Computed values

PBE predicts that pyrite-type RhSe₂ has a volume per atom of 18.8 Å3/atom. Experiment gives it a volume of 17.84 Å³/atom (diffraction).
revPBE gives B2 CuSc [Pm3̄m, No. 221] a volume per atom of 17.7 Å3/atom. As measured, CuSc (Pm-3m) has a volume of 17.26 Å³/atom (diffraction).